Computed values

ordered Cd0.5Hg0.5BrI [P-4m2, no. 115] (+3% biaxial (001) strain at constant perpendicular cell length) was studied in PBE+D3(BJ), where its calculated band gap equals 1.21 eV.

FeCl2 [R-3m, no. 166] was studied in rev-vdW-DF2, where its volume equals 20.4 Å³ per atom. Experiment gives it a volume of 21.91 Å³/atom (diffraction).

InGaO3 [Cm] (+1.5% biaxial strain in the (100) plane) was studied in DFT-PBE, where its mean electron mass equals 0.16 electron masses.

Within SevenNet-0 (machine-learned potential), ordered W0.2Mo0.8As0.6P0.4 [Cm, no. 8] is found to have a volume of 16.0 Å³ per atom.

Within DFT-r2SCAN, MgO [Fm-3m] (+2% uniaxial strain along [111]) is found to have a mean electron mass of 0.35 electron masses.

Within BLYP+D3(BJ), ordered K0.5Na0.5H [P4/mmm, no. 123] ([110]–[001] shear strain: +3%) is found to have a lowest optical phonon at the zone centre (negative if imaginary) of 74.21 cm⁻¹.

Within LDA (VWN), TaWTe4 [P-6m2, no. 187] (-3% (0001) biaxial strain) is found to have a density of states within about 0.2 eV of the Fermi level of 0.725 states/eV per atom.

Within DFT-PBE, MoCo3Ge4 [R3] is found to have a net moment of 0.19 μB per atom.